Simulation summary

Formula & Symmetry & Case & lab value & Functional & Remark & top zone-centre optical mode [cm^-1] \\
\hline
layered LiCoO2 & - & +1% uniaxial strain along [0001] & unstrained LiCoO2 (R-3m): highest zone-centre phonon 594 cm⁻¹ (powder, Raman mapping) & PET-OMAD-S (machine-learned potential) & without LO-TO splitting & 592 \\
In2NAs & R3m & -3% biaxial strain in the (0001) plane & - & PET-OMat-S (machine-learned potential) & without LO-TO splitting & 452 \\
trigonal Se & - & -2.25% uniaxial strain along [11-20], other dimensions held & unstrained Se (trigonal, P3121): highest zone-centre phonon 233 cm⁻¹ (vibrational spectroscopy) & r2SCAN+rVV10 & without LO-TO splitting & 227 \\
ordered InP0.5As0.5 & P-4m2 & +0.75% biaxial strain in the (001) plane & - & DFT-PBEsol & without LO-TO splitting & 296 \\
YGa2 & P6/mmm & +3% uniaxial strain along [0001], other dimensions held & - & DFT-PBEsol & without LO-TO splitting & 274 \\
ordered Ga0.25Al0.75As & P-4m2 & - & - & DFT (LDA) & without LO-TO splitting & 395 \\
Rh-Co compound RhCo3 & R-3m & - & - & PET-OMat-S (machine-learned potential) & without LO-TO splitting & 253 \\
HfNb2TaSi4 & Pmm2 & - & - & PET-MAD-S 1.6 (machine-learned potential) & without LO-TO splitting & 392 \\
Ga2Al3N2As3 & Cm & - & - & PET-OMat-S (machine-learned potential) & without LO-TO splitting & 652 \\
hexagonal LiO & P63/mmc & +0.5% uniaxial strain along [11-20] & unstrained LiO (P63/mmc): highest zone-centre phonon 790 cm⁻¹ (powder, Raman) & DFT-PBEsol & without LO-TO splitting & 829 \\
ordered Ge0.125Si0.875 & Amm2 & +0.5% uniaxial strain along [001] & - & CHGNet 0.3.0 (machine-learned potential) & without LO-TO splitting & 397 \\
P & - & sheet, -0.8% biaxial strain in its plane & - & SevenNet-l3i5 (machine-learned potential) & without LO-TO splitting & 435 \\
PbSi5C6 & P3m1 & - & - & SevenNet-l3i5+D3(BJ) (machine-learned potential) & without LO-TO splitting & 913 \\
2H-CuAlO2 & - & at 12 GPa & CuAlO2 (delafossite, R-3m) at ambient pressure: highest zone-centre phonon 767 cm⁻¹ (powder, Raman spectroscopy) & DFT-PBEsol & without LO-TO splitting & 888 \\
TiSnS2Se2 & - & sheet & - & DFT-PBEsol & without LO-TO splitting & 343 \\
La-Sc compound LaSc & P4/mmm & -2% biaxial strain in the (001) plane & - & optB88-vdW & without LO-TO splitting & 146 \\